DFT results

- rock-salt CdS [Fm-3m], neutral S_i defect, 32-atom cell, S-rich: r2SCAN meta-GGA defect formation energy 1.62 eV
- B4Sb3P [P-43m]: r2SCAN meta-GGA computed band gap 0.94 eV
- tantalum niobium arsenide TaNb5As6 [P-6m2], neutral V_Nb defect (site 2 of 3), 36-atom cell: GGA-PBEsol density of states within about 0.4 eV of the Fermi level 0.544 states/eV per atom
- Cs4TeSe5 [Cm]: PW91 (remark: doubtful: it includes the strain energy of another functional's geometry) energy of mixing from Cs2Te3 and Cs2Se3 in the Cc structure -17.11 meV/atom
- palladium silicide Pd2Si [P31m]: GGA-PBEsol density of states within about 0.4 eV of the Fermi level 0.209 states/eV per atom
- La6PbSn intermetallic [P4/mmm], Ca_La defect (next to 8 La, 2 Pb and 2 Sn), 4.17% Ca: GGA-PBE lattice constant a 5.079 Å, lattice constant c 10.12 Å, mean distance from the doped site to its 12 nearest neighbours 3.591 Å, change in volume per atom -0.118 %
- RuAl2 intermetallic [P-3m1], (10-10) slab, 14.8 Å film: r2SCAN meta-GGA work function 4.33 eV
- WC-type MoP: optB86b-vdW density of states within about 0.2 eV of the Fermi level 0.405 states/eV per atom, mean Fermi velocity 5.998 10⁵ m/s
- ordered Zr0.5Ti0.5Si [P21/m], Al_Si defect (next to 2 Si, 3 Ti and 4 Zr), 25% Al: r²SCAN+rVV10 density of states within about 0.4 eV of the Fermi level 0.431 states/eV per atom
- sodium rhenium oxide Na5ReO6 [C2/m]: GGA-PBEsol volume 12.0 Å³/atom; vs measured: volume = 10.83 Å³/atom (diffraction)
- fluorite-type BaCl2, (110) slab, 7.7 Å film: HSEsol electron affinity 1.22 eV
- TiMo intermetallic [Cmmm], (100) slab, 9.5 Å film: GGA-PBE work function 3.69 eV